First-principles data

WMo (space group Cmmm)
functional: revTPSS
calculated Eg: 0.0 eV

In3Ga2AlN6 (space group P3m1)
functional: HSE06@PBE
calculated Eg (direct): 1.062 eV

AlN2P (space group P3m1)
functional: DFT-LDA
DOS within ~0.4 eV of EF: 0.249 states/eV per atom

MoTe4W (space group P-6m2)
functional: DFT-LDA
remark: doubtful
hole effective mass mh* harmonically averaged over directions: 0.546 m_e

D022 niobium trialuminide, at 1.5 GPa
functional: GGA-PBE
relative volume change: -1.146 %

MoS3SeW (space group P3m1), -1.5% biaxial strain in the (0001) plane, other dimensions held
functional: GLLB-SC
calculated Eg: 1.2 eV

BCd2LaRu2 (space group P4/mmm)
functional: GGA-PBEsol
lowest optical-branch frequency at the BZ center (negative for an imaginary mode): 61.61 1/cm

MnCoB8 (space group P2/m), +3% biaxial strain in the (001) plane
functional: GGA-PBE
DOS within ~0.2 eV of EF: 0.355 states/eV per atom
near-EF spin polarization: 3.17 %
largest single-site spin moment (m_max): 0.600 μB
elastic strain energy: 18.59 meV/atom
average in-plane stress (σxx + σyy)/2 (tensile > 0): 13.22 GPa

MoS4W, sheet, -1% biaxial strain in its plane
functional: HSE06@PBE
electron affinity (EA): 3.6 eV

O7Pr2V2 (space group Fd-3m)
functional: PET-OMat-S (machine-learned potential)
B0: 173 GPa

Pb2ZrTiO6 (space group Pmm2), -1.5% uniaxial strain along [010]
functional: SevenNet-0 (machine-learned potential)
elastic strain energy: 1.205 meV/atom
stress along the uniaxial loading direction (positive for tension): -1.721 GPa

AlAsBN (space group P-6m2)
functional: PBE+D3
B0: 71 GPa

HMoTi (space group Amm2), -2.4% biaxial strain in the (001) plane
functional: DFT-LDA
DOS within ~0.2 eV of EF: 0.647 states/eV per atom
Fermi-surface average of vF: 4.344 10⁵ m/s

Ge4Si (space group Imma), -1.5% biaxial strain in the (001) plane
functional: Tersoff (force field)
elastic strain energy: 4.866 meV/atom
average in-plane stress (σxx + σyy)/2 (tensile > 0): -2.392 GPa

AgAl (space group P3m1)
functional: MACE-MPA-0 (machine-learned potential)
mean atomic volume: 17 Å³ per atom
experimental value: AgAl (R-3m): volume = 17.18 Å³/atom (diffraction)

AgInSn (space group Cm), +1% biaxial strain in the (010) plane
functional: GGA-PBE
calculated Eg: 0.0 eV

triclinic CaGe2O5, +1.5% uniaxial strain along [010]
functional: r²SCAN
average electron effective mass: 0.35 m_e

CrFe3O6 (space group R3)
functional: r²SCAN
largest single-site spin moment (m_max): 3.951 μB

Al2Cu (space group P-3m1), +1% uniaxial strain along [1-100]
functional: revPBE
DOS within ~0.2 eV of EF: 0.249 states/eV per atom
Fermi-surface average of vF: 10.33 10⁵ m/s
elastic strain energy: 0.480 meV/atom
stress along the uniaxial loading direction (positive for tension): 1.177 GPa

silica (SiO2) (space group P6222), at 2.5 GPa
functional: PET-MAD-S 1.6 (machine-learned potential)
mean atomic volume: 13 Å³ per atom
experimental value: SiO2 (P6222) at ambient pressure: volume = 13.23 Å³/atom (diffraction)

CuGe3Te4 (space group Cmmm), +1.6% uniaxial strain along [001]
functional: r²SCAN
calculated Eg: 0.0 eV

CoCu2 (space group I4/mmm)
functional: MEAM (force field)
arithmetic mean of the Voigt and Reuss shear moduli: 61.95 GPa
VRH Young's modulus: 164.5 GPa
second-order elastic constant C11: 254.5 GPa
second-order elastic constant C12: 81.38 GPa
second-order elastic constant C13: 136.5 GPa
second-order elastic constant C33: 216.1 GPa

fcc iridium
functional: DFT-LDA
DOS within ~0.4 eV of EF: 0.994 states/eV per atom

BiGeS4Sb (space group I-4m2)
functional: PET-MAD-S 1.6 (machine-learned potential)
mean atomic volume: 24 Å³ per atom